Simulation summary

At the r2SCAN with spin-orbit coupling level, BaCaPb [Pnma] shows a spin splitting at the valence edge in r2SCAN of 0.000 meV, a Rashba coefficient of the valence edge in r2SCAN of 0.00 eV Å, a spin splitting at the conduction edge in r2SCAN of 0.000 meV, a Rashba coefficient of the conduction edge in r2SCAN of 0.00 eV Å and a valley splitting of the valence edge in r2SCAN of 0.000 meV.

According to DFT (r2SCAN), NaYHg<sub>2</sub>O<sub>4</sub> [C2/m, no. 12] has a net moment of 0.00 μB/atom.

At the r2SCAN+U level, Ba<sub>2</sub>GdWO<sub>6</sub> [C2/m, no. 12] shows an energy of formation of -3.11 eV/atom.

At the DFT (r2SCAN) level, YTiO<sub>3</sub> [R3c, no. 161] shows a calculated band gap of 0.00 eV. Experimentally, YTiO3 (Pnma) has a band gap of 1.0 eV (Mott gap, approximate).

At the r2SCAN+D4 level, BiXeF<sub>7</sub> [P2<sub>1</sub>/m, no. 11] shows an energy of formation of -1.52 eV/atom.

According to HSEsol, NaScSe<sub>2</sub> [R-3m, no. 166] has a net moment of 0.00 μB/atom.

According to r2SCAN+rVV10, Tl<sub>2</sub>Cu<sub>2</sub>HfTe<sub>4</sub> [P4<sub>2</sub>/mcm, no. 132] has an energy of formation of -0.45 eV/atom.

According to r2SCAN+rVV10, Cs<sub>3</sub>CoCl<sub>5</sub> [I4/mcm, no. 140] has a volume of 33.0 Å³/atom. When it is measured, the volume is 33.52 Å³/atom (diffraction).